Calculated properties

SSc2Si2SrY2 in P4/mmm / DFT-r2SCAN (remark: the magnetic order is undecided) / net magnetic moment 0.1 μB/atom
zinc beryllium selenide (ZnBe2Se3) in Cc, (010) face / DFT-r2SCAN / adsorption energy of whole H2 in r2SCAN -0.06 eV
indium telluride (In5Te6) in C2/m / r²SCAN+rVV10 / density 6.65 g/cm³ / energy above competing phases 26 meV/atom / cohesive energy 2.97 eV/atom / states at Fermi level 0.25 per eV per atom
Cd2F4Pb3S3 in C2 / DFT-r2SCAN / net magnetic moment 0.0 μB/atom
As4Ba3Ni6O24V2 in P1 / r²SCAN+U / formation energy -2.0 eV/atom
Ti2CuAu intermetallic in P4/nmm / DFT-r2SCAN / net magnetic moment 0.0 μB/atom
titanium silicide (Ti3Si2) in P63mc / DFT-r2SCAN / formation energy -0.8 eV/atom
LaReO4(CO3) in Iba2 / r²SCAN+rVV10 / shear modulus 19 GPa / Young's modulus 50 GPa
ClGaS in P3c1, (10-13) face / r²SCAN+D4 / surface energy 0.3 J/m2
CuN2O6 in I41/a / r²SCAN+U / volume 17 Å³/atom; vs experiment: CuN2O6 (Pmn21): volume = 12.92 Å³/atom (diffraction)
Ca4Ni3O28P8V in P1 / r²SCAN+U / volume 11 Å³/atom
CoHPO3·H2O in P1 / r²SCAN+U+rVV10 / net magnetic moment 0.0 μB/atom
indium aluminum sulfide (InAlS3) in P61 / DFT-HSE06 / formation energy -1.0 eV/atom
Bi10As14O35 in P1 / DFT-r2SCAN / theoretical band gap 2.5 eV
Cu3Au-type Pt3Sn / DFT-r2SCAN / volume 16 Å³/atom; vs experiment: volume = 16.00 Å³/atom (diffraction)
ordered CdTe0.75S0.25 in Pmm2 / r²SCANh / volume 32 Å³/atom
ordered Sn0.75Ge0.25Se in Pm / r²SCAN+rVV10 / density 5.86 g/cm³ / energy above competing phases 15 meV/atom / cohesive energy 3.54 eV/atom
HfNbSSbSi2 in P4/nmm / DFT-r2SCAN / bulk modulus 141 GPa
C3Mg5Nb2O6Ti2 in P-3m1 / DFT-r2SCAN / net magnetic moment 0.0 μB/atom
Mn2Co3Ga in P-3m1, (10-14) surface / DFT-r2SCAN / surface energy 2.2 J/m2
BiCuCl2F2 in C2/c / DFT-HSE06 / theoretical least direct gap 3.42 eV / theoretical band gap with spin-orbit coupling 2.62 eV
Tl2In3Re5O20 in C2/c / DFT-r2SCAN / theoretical least direct gap 2.15 eV
ordered Ba0.75Sr0.25O2 in C2/m, (001) face / band alignment in G0W0 (on r²SCAN's bands) (remark: the crystal distorts in a learned potential) / ionisation energy by G0W0 at the most stable face 6.31 eV / electron affinity by G0W0 at the most stable face 1.37 eV
Ba32Ga12O in P1 / r²SCAN+rVV10 / bulk modulus 14 GPa